r²SCAN run on Ti3NiS6 (R-3) finished: a = 5.883 Å, lattice constant c = 16.93 Å, mass density = 3.874 g/cm^3, average distance from each atom to its closest neighbor = 2.388 Å; vs experimental value: a = 5.88, c = 16.98 Å (diffraction)
r²SCAN run on Zr₆HfN₇ (R-3m), under an applied pressure of 3 GPa finished: a = 3.220 Å, lattice constant c = 55.45 Å, mass density = 8.242 g/cm^3, average distance from each atom to its closest neighbor = 2.272 Å, shortest Hf–X distance (X in the first shell) = 2.240 Å, distance from Hf to its farthest first-shell neighbor = 2.240 Å
r²SCAN run on Co₂IrRu₃Ta₂ (Pmm2) finished: a = 3.800 Å, cell length b = 3.846 Å, lattice constant c = 7.522 Å, mass density = 14.73 g/cm^3, average distance from each atom to its closest neighbor = 2.639 Å
HSE06 run on Al₄CdSb₄Se (R3m), uniaxial strain ε = -2.4% along [11-20] finished: a = 4.360 Å, lattice constant c = 53.56 Å, mass density = 4.516 g/cm^3, average distance from each atom to its closest neighbor = 2.606 Å, shortest Al–X distance (X in the first shell) = 2.411 Å, distance from Al to its farthest first-shell neighbor = 2.678 Å